| crystal | symmetry | case | experiment | functional | remark | result |
|---|---|---|---|---|---|---|
| Fe4Co3NiB4 | Amm2, No. 38 | - | - | PBEsol | - | refractive index n (λ = 589 nm) 3.237; refractive index n (λ = 193 nm) 1.564 |
| cubic LaAlO3 | Pm-3m | -1% biaxial strain in the (001) plane | unstrained LaAlO3 (perovskite, R-3c): band gap 5.6 eV | GW (G0W0 from PBE) | - | calculated lowest direct bandgap 4.822 eV |
| A15 V3Pt | Pm-3n, No. 223 | external pressure of 1.5 GPa | V3Pt (Pm-3n) at ambient pressure: volume 13.89 Å³/atom (diffraction) | PBEsol | - | volume 13.3 A^3/atom |
| Hf3C2Sb | P63/mmc, No. 194 | (0001) in-plane biaxial strain of +0.75% | - | AM05 | - | D(E) averaged from about 0.4 eV below to about 0.4 eV above EF 0.342 states/eV per atom |
| ZnV2S6 | C2/m | - | - | PET-OMat-S (machine-learned potential) | doubtful: it includes the strain energy of another functional's geometry | formation energy per atom -0.55 eV/atom |
| Mg2ZrMoN4 | P2/m, No. 10 | - | - | PBEsol | - | volume 10.5 A^3/atom |
| Pd3Ni3GeSi5 | P4mm, No. 99 | uniaxial ε_[110] = -3.6%, ε⊥ = 0 | - | HSE06 | - | calculated electronic band gap 0.00 eV |
| Cr3Ni2 | P4/mmm, No. 123 | - | - | r2SCAN | doubtful | bulk modulus 157 GPa |